We ran r²SCAN on tetragonal NbNi (space group P4/mmm, tetragonal) and found that its calculated Eg is 0.00 eV.
We ran r²SCAN+D4 on monoclinic tellurium disulfide (TeS2) (space group C2, monoclinic) (+3.6% isotropic strain within the (100) plane) and found that its V/N is 27.9 A^3/atom.
When tetragonal AuCa4Ga (space group P4/mmm, tetragonal) (lattice fixed to that of Sr4AuGa) is calculated with LDA+SOC, the DOS within ~0.2 eV of EF is 0.807 states/eV per atom.
We ran BEEF-vdW on triclinic Nb4W (space group P-1, triclinic) and found that its V/N is 17.7 A^3/atom.
When rhombohedral Cd2MgSe4Zn (space group R3m, rhombohedral) is calculated with MACE-MPA-0 (machine-learned potential), the elastic tensor component C44 is 13.36 GPa, the Poisson's ratio (Hill) is 0.339, the longitudinal acoustic velocity (polycrystalline average) is 3.717 km s⁻¹, the transverse elastic wave velocity in the polycrystal is 1.836 km s⁻¹ and the θD^el is 202.6 K.
We ran SevenNet-l3i5 (machine-learned potential) on cubic OSc3Zn (space group Pm-3m, cubic) and found that its bulk modulus B is 86 GPa.
We ran mBJ on Ag2S (space group Cmcm) and found that its calculated minimum direct band gap is 1.941 eV. Experimentally, Ag2S (P21/c) has a band gap of 1.06 eV.
When cubic AsSb3Sc4 (space group Pm-3m, cubic) is calculated with PET-OMAD-S (machine-learned potential), the V/N is 23.4 A^3/atom.
We ran CHGNet 0.3.0 (machine-learned potential) on tetragonal Al4AsS3 (space group I4/mmm, tetragonal) and found that its wavenumber of the lowest-lying optical phonon at the Brillouin zone centre (negative if imaginary) is -335.8 cm^-1.
We ran MACE-MPA-0 (machine-learned potential) on HfNb2N (space group P4/nmm) and found that its wavenumber of the lowest-lying optical phonon at the Brillouin zone centre (negative if imaginary) is 56.21 cm^-1.
We ran r²SCAN on D03 triiron aluminide (+1.2% isotropic strain within the (111) plane) and found that its DOS within ~0.2 eV of EF is 0.875 states/eV per atom, its mean magnitude of the group velocity on the Fermi surface is 3.123 10⁵ m/s, its near-EF spin polarization is -62.04 %, its maximum atom-resolved spin moment is 2.682 μB, its ΔE vs. the undeformed cell is 2.406 meV per atom and its mean in-plane stress σ∥ (positive = tensile) is 2.951 GPa. Experiment gives unstrained Fe3Al (Fm-3m) an ordered moment of 1.5 μB (for Fe).
When ZrMo3N2 (space group Amm2) is calculated with GGA-PBEsol, the wavenumber of the lowest-lying optical phonon at the Brillouin zone centre (negative if imaginary) is -45.03 cm^-1.